First-principles data

Sn$_3$SeS$_5$ in #156 / r2SCAN+D3(BJ) (remark: without LO-TO splitting) / highest zone-center phonon frequency: 357 cm⁻¹
Ti$_2$MoRu in #225 / hybrid DFT (HSE06) / density of states within about 0.2 eV of the Fermi level: 0.801 states/eV per atom / mean Fermi velocity: 5.430 10⁵ m/s
CaCdZn$_2$Se$_4$ in #25 / PET-OMat-S (machine-learned potential) / lowest optical phonon at the zone centre (negative if imaginary): 31.50 cm⁻¹
ordered Ge$_{0.5}$Si$_{0.5}$ in #129, on the lattice of PdSi / DFT (PBEsol) / calculated band gap: 0.0 eV [experiment: Ge0.5Si0.5 (alloy, amorphous): optical gap 1.43 eV (film, hydrogenated a-Si,Ge:H, about 50 at.% Ge, magnetron sputtered, Tauc plot)]
CsInBr$_2$ in #166 / B1WC / calculated smallest direct gap: 3.700 eV
PdSnSe$_2$ in #166 / DFT (r2SCAN) / volume: 21 Å³ per atom
Ag$_2$LaInSi in #107 / DFT (PBEsol) / elastic constant C33: 114.2 GPa / elastic constant C44: 49.76 GPa / Drude plasma energy (mean over directions): 4.697 eV / Drude plasma energy (in the basal plane): 4.273 eV / Drude plasma energy (along c): 5.447 eV / resistivity times mean free path, ρλ (mean over directions): 15.94 10⁻¹⁶ Ω m²
GaAlO$_3$ in #161 / DD-RSH-CAM / calculated band gap: 7.5 eV [experiment: GaAlO3 (alloy, R-3c): band gap 6.45 eV (film, XPS energy-loss onset)]
Hg$_2$SiSe$_3$S in #1 / DFT (r2SCAN) / mean distance from Se to its nearest neighbour: 2.296 Å
PH$_4$Br (phosphonium bromide) in #129, +4.5% shear strain between [100] and [001] / MACE-MPA-0+D3(BJ) (machine-learned potential) (remark: without LO-TO splitting) / highest zone-center phonon frequency: 2324 cm⁻¹
Ru$_2$NiPtO$_8$ in #71, on the lattice of Ru2PdPtO8 / PET-OMat-S (machine-learned potential) (remark: without LO-TO splitting) / highest zone-center phonon frequency: 680 cm⁻¹
Cs4PdPtH4 in Cmmm / hybrid DFT (HSE06) / mean distance from Pt to its 2 nearest neighbours: 1.669 Å
AlNbO$_4$ (aluminum niobate) in #216 / DFT (PBEsol) / volume: 24 Å³ per atom
In$_3$Al$_2$P$_2$Sb$_3$ in #160, +3% uniaxial strain along [1-100], other dimensions held / DFT (r2SCAN) / calculated band gap: 0.0 eV
CsSrH$_2$F in #123 / BEEF-vdW (remark: without LO-TO splitting) / highest zone-center phonon frequency: 946 cm⁻¹
FeGaSn in F-43m / DFT (PBEsol) (remark: not the ground state; doubtful) / calculated band gap: 0.0 eV
CaMgSi in P4/nmm / DFT (PBEsol) / elastic constant C33: 92.92 GPa / elastic constant C44: 37.33 GPa / Poisson's ratio (Hill average): 0.210 / longitudinal speed of sound in a polycrystal: 6.691 km/s / transverse speed of sound in a polycrystal: 4.055 km/s / elastic Debye temperature: 470.3 K
CoNi$_8$ in #139 / DFT (PBEsol) / lattice constant a: 7.349 Å / lattice constant c: 3.462 Å / density: 9.389 g/cm³ / mean distance to the nearest neighbour: 2.436 Å
Nb$_2$VB$_4$ in #71 / DFT (r2SCAN) / lowest optical phonon at the zone centre (negative if imaginary): 204.9 cm⁻¹
MoMn$_2$Pt in #12 / DFT (r2SCAN) (remark: doubtful) / calculated band gap: 0.0 eV
ScSi$_2$ (scandium disilicide) in #63 / rev-vdW-DF2 / volume: 17 Å³ per atom [experiment: ScSi2 (P6/mmm): volume 14.97 Å³/atom (diffraction)]
BSi$_2$P in #122 / DFT (PBEsol) / calculated band gap: 0.2 eV
cubic zirconium carbide / MS2 / density of states within about 0.2 eV of the Fermi level: 0.141 states/eV per atom
Zr$_2$PtAl$_3$ in #156 / BLYP / calculated band gap: 0.0 eV
Ba2Cu2CoO2Se2 in I4/mmm / hybrid DFT (HSE06) / net magnetic moment: 0.3 μB per atom
CdCo3O4 in R-3m / PBEsol+U (remark: not the ground state) / density of states within about 0.2 eV of the Fermi level: 0.664 states/eV per atom / spin polarisation near the Fermi level: -99.91 % / largest spin moment on one atom: 2.735 μB
Ge$_4$S$_7$O in #8 / rVV10 / formation energy: -0.4 eV per atom
MoRh$_2$Al in #139 / DFT (LDA) / density of states within about 0.2 eV of the Fermi level: 0.983 states/eV per atom / mean Fermi velocity: 2.541 10⁵ m/s / largest spin moment on one atom: 0.000 μB
LiSi2As3 in Imm2 / DFT (PBEsol) (remark: doubtful: the gap is so narrow that the bands may be crossed or inverted) / calculated smallest direct gap: 0.029 eV
MgSc2Pd3 in P4/mmm / PET-OMat-S (machine-learned potential) / volume: 18 Å³ per atom
AgAlO2 in P63/mmc, +2.25% shear strain between [11-20] and [0001] / hybrid DFT (HSE06) / calculated band gap: 2.9 eV [experiment: unstrained AgAlO2 (Pna21): band gap 2.95 eV (powder)]
ZrGeO4 in Cmmm / DFT (PBEsol) / formation energy: -2.6 eV per atom